Simulation summary

[HSE] Sr2MnGe2OS6 in P-42_1m, no. 113 (remark: not the ground state): calculated largest gap near E_F = 3.184 eV, calculated energy gap between occupied and unoccupied states = 3.184 eV, maximum local spin moment = 4.460 μ_B; vs expt.: band gap = 3.2 eV (tetragonal)
[HSE] Cs2InF5 in P4/mmm, no. 123, neutral In vacancy, 32-atom simulation cell: calculated largest gap near E_F = 4.742 eV, calculated energy gap between occupied and unoccupied states = 1.117 eV, total spin moment per cell = 3 μ_B, maximum local spin moment = 0.744 μ_B
[HSE] LaGaOSe2 in Pca2_1, no. 29: calculated largest gap near E_F = 2.614 eV, calculated energy gap between occupied and unoccupied states = 2.614 eV
[CAM-B3LYP] Cu2HgSnSe4 in Pmn2_1, no. 31: calculated largest gap near E_F = 2.619 eV, calculated energy gap between occupied and unoccupied states = 2.619 eV; vs expt.: Cu2HgSnSe4 (tetragonal, I-42m): band gap = 0.17 eV
[r²SCAN] EuBrI in Pnma, no. 62: calculated largest gap near E_F = 1.224 eV, calculated energy gap between occupied and unoccupied states = 1.224 eV
[HSE12s] PdGeS in Pca21, neutral S-on-Pd antisite, 24-atom cell: calculated largest gap near E_F = 0.489 eV, calculated energy gap between occupied and unoccupied states = 0.489 eV
[HSE] Li3TaO4 in C2/m, no. 12, neutral O vacancy (next to 5 Li and 1 Ta), 48-atom simulation cell (remark: doubtful: the moment doesn't fit the electron count, so bands are partly filled on this k-mesh): calculated largest gap near E_F = 3.212 eV, calculated energy gap between occupied and unoccupied states = 0.000 eV, total spin moment per cell = 1 μ_B, maximum local spin moment = 0.204 μ_B; vs expt.: undoped Li3TaO4 (alloy, Fm-3m): band gap = 4.65 eV
[HSE] CuAl3P2Se2 in P-4m2, no. 115, substitutional Sn impurity at the P site, on 1 of 8 sublattice sites: calculated largest gap near E_F = 1.206 eV, calculated energy gap between occupied and unoccupied states = 0.000 eV